DFT results

With DFT-r2SCAN, we obtain for the (121) surface of forsterite (Mg2SiO4) (Pnma) a surface energy γ of 1.53 J/m2.

Calculations on Na2Cr3Hf4Si3O24 (P1, #1) with DFT-r2SCAN yield a clamped-ion dielectric permittivity ε(∞) of 3.34, a minimum optical vibrational frequency of 29 cm-1, a highest zone-centre phonon wavenumber with the longitudinal-optical (LO) correction of 1118 cm-1, a largest principal Born effective charge of Hf of 7.35 e and a greatest of the three principal refractive indices of 1.85.

With r2SCAN+rVV10, we obtain for the LiSi2As3(010) surface (Cmc2_1, #36) a surface energy γ of 0.64 J/m2.

Calculations on Sr2CuNiO4 (Amm2, #38) with r2SCAN+U yield a modulus of elasticity in shear of 43 GPa and a modulus of elasticity of 112 GPa.

Calculations on LaBiO4 (C2/c, #15) (temperature: 300) with DFT-HSE06 yield a κph at 300 K along the most thermally conductive direction, from the BTE at the HSE06 level of 2.88 W m-1 K-1, an isotropic average of κl at 300 K in the absence of isotopic disorder (HSE06 Boltzmann transport calculation) of 2.46 W m-1 K-1, a four-phonon scattering fraction for heat-carrying phonons at 300 K (BTE, HSE06) of 10.1 %, a phonon MFP at 50% of cumulative κL at 300 K from the HSE06 Boltzmann transport equation of 9.7 nm, an a-axis lattice thermal conductivity at 300 K (BTE, HSE06) of 2.86 W m-1 K-1 and a lattice thermal conductivity κb at 300 K from HSE06 BTE calculations of 2.11 W m-1 K-1.

With DFT-r2SCAN, we obtain for Pt2Ga2Ge (P-3m1, #164) a root mean square Fermi velocity of 7.04 10⁵ m/s, a plasma frequency ωp along a of 6.10 eV, a ħω_p,b of 6.10 eV and a c-axis plasma energy ħω_p of 3.29 eV.

Calculations on LiCaMgAlS4 (Pc, #7) with r2SCAN, of the electrons alone, at long wavelengths yield a Δn of 0.028 and a n of 1.958.

Experiment gives LiCoO2 (R-3m) a formation enthalpy of -678.1 kJ/mol (powder, 298 K, high-temperature oxide melt drop solution calorimetry). Calculations on O3-LiCoO2 with r2SCAN+U+rVV10 yield a formation enthalpy of -1.69 eV/atom.

Calculations on VWMo (P3m1) with DFT-r2SCAN yield a magnetization M of 0.00 Bohr magnetons per atom.

With DFT-r2SCAN, we obtain for Sr2C12HF (P-6m2, #187) an e-ph-limited resistivity at 300 K, minimised over current direction of 6.36 μΩ cm.

With r2SCAN+rVV10, we obtain for PbSn3Te4 (Pm-3m, #221) a formation enthalpy of -0.33 eV/atom.

With r2SCAN+rVV10, we obtain for the (100) surface of K2CdGeSe4 (Pca21) a surface energy γ of 0.44 J/m2.

With DFT-r2SCAN, we obtain for KNaScInO4 (R3m, #160) a magnetization M of 0.00 Bohr magnetons per atom.

Experimentally, SiO2 (C2/c) has a formation enthalpy of -906.31 kJ/mol (coesite, 298 K). With DFT-r2SCAN, we obtain for coesite (SiO2) (C2/c, #15) a formation enthalpy of -3.01 eV/atom.

With r2SCAN+rVV10, we obtain for In6AsP5 (P31m, #157) a ρ of 4.91 g cm⁻³, a decomposition energy ΔEd (compound minus competing phases) of 7 meV/atom and a cohesive energy of 3.40 eV/atom.

With Boltzmann equation in PET-MAD, on a structure that the potential relaxed and DFT didn't, we obtain for HgSbO3 (P4_12_12, #92) (temperature: 300) an isotropic average of the lattice thermal conductivity κl at 300 K from MLP-based BTE calculations of 1.04 W m-1 K-1, a largest principal value of the lattice thermal conductivity tensor at 300 K (machine learning interatomic potential, phonon BTE) of 1.21 W m-1 K-1, a phonon thermal conductivity κph in the direction where it is lowest, from the Boltzmann equation with an ML potential at 300 K of 0.96 W m-1 K-1, a highest-to-lowest directional ratio of lattice thermal conductivity κl at 300 K obtained by solving the BTE with a machine learning potential (MLP) of 1.26, a κL,avg (300 K, isotopically pure, BTE, MLIP) of 1.04 W m-1 K-1 and an average phonon linewidth-to-frequency ratio at 300 K from the Boltzmann transport equation with a machine-learned interatomic potential of 6.08 %.

When BeSe (F-43m) is measured, the smallest direct gap is 5.5 eV (zincblende, direct gap at zone centre). With DFT-HSE06, we obtain for zinc-blende BeSe (F-43m) a calculated minimum direct band gap of 5.44 eV.

Calculations on Li2TiS3 (R-3, #148) with DFT-r2SCAN yield a formation enthalpy of -1.54 eV/atom.

With DFT-HSE06, we obtain for MoBe2C2 (P6_3/mmc, #194) a calculated Eg of 0.17 eV.

With DFT-r2SCAN, we obtain for Sb5Te4 (P-3m1, #164) a spin polarization of the current (negative for minority spin) of 0.00 %, a lowest intraband plasma frequency over all polarization directions of 3.07 eV, a maximum plasma frequency over all directions of 4.41 eV, a ρλ of 21.9 10⁻¹⁶ Ω m², a resistivity × electron MFP, best axis of 18.5 10⁻¹⁶ Ω m² and a ρλ along the worst axis of 34.4 10⁻¹⁶ Ω m².

With r2SCAN0, we obtain for LaAsO4 (P6_222, #180) (remark: without LO-TO splitting) a highest phonon wavenumber at q = 0 (without LO–TO splitting) of 930 cm-1.

Calculations on calcite-type AlBO3 (temperature: 300, grain: 20) with Boltzmann equation in the hybrid HSE06 yield a direction-averaged lattice thermal conductivity κ_lat at 300 K from the HSE06 phonon BTE of 42.14 W m-1 K-1, a LTC in the most thermally resistive direction at 300 K from the phonon Boltzmann equation at the HSE06 level of 40.57 W m-1 K-1, a max-to-min anisotropy ratio of the phonon thermal conductivity at 300 K from HSE06 BTE calculations of 1.06, a HSE06 mean relative line width of the phonon modes at 300 K from the Peierls-Boltzmann equation of 0.57 %, a coherence (tunnelling) conductivity normalised to total κL at 300 K (HSE06 + BTE) of 1.09 % and a directionally averaged HSE06 κL at 300 K with 20 nm grains of 15.7 W m-1 K-1.

With DFT-r2SCAN, we obtain for Cu2SiTe3 (Pnnm, #58) (temperature: 300) a c-axis κ_lat at 300 K from first-principles Boltzmann transport (r²SCAN) of 2.06 W m-1 K-1.

Calculations on SrHg3Ti4O12 (R3, #146) with HSEsol yield a calculated Eg of 3.30 eV.

With DFT-HSE06, we obtain for Ge3SiO8 (Immm, #71) a calculated minimum direct band gap of 4.47 eV and a bandgap calculated with spin–orbit coupling (SOC) of 4.47 eV.

With r2SCAN's bands fitted to HSE06's (with spin-orbit coupling), we obtain for IrZnGa2 (P4_2nm, #102) (temperature: 600, bands: hse06, carriers: holes, doping: 19) a HSE06 band gap of the underlying bands, including spin–orbit coupling of 0.52 eV.

With r2SCAN+rVV10, we obtain for Cs2TlAs3P4 (Cmc2_1, #36) a calculated Eg of 1.43 eV.

With r2SCAN+rVV10, we obtain for Sr9O7 (P-3m1) a magnetization M of 0.00 Bohr magnetons per atom.

With DFT-r2SCAN, we obtain for LaSiBO5 stillwellite (P3_1, #144) a max. principal κL (300 K, BTE, r2SCAN) of 5.30 W m-1 K-1 and a r2SCAN lattice thermal conductivity to linear CTE ratio κL/α at 300 K of 1.03 MW/m.

Calculations on Zn4BiSb7 (P2_1, #4) (temperature: 600, bands: hse06, carriers: electrons, doping: 19) with perturbation theory (r2SCAN) yield a clamped-ion permittivity ε∞ used for AMSET transport calculations of 13.5.

Experiment gives SrSn2As2 (R-3m) a volume of 27.27 Å³/atom (diffraction). Calculations on SrSn2As2 (R-3m, #166) with DFT-r2SCAN yield a volume per atom of 28.0 Å³/atom.

Calculations on the (010) surface of HfGeO4 (Cmmm) with DFT-r2SCAN yield a surface energy γ of 1.14 J/m2.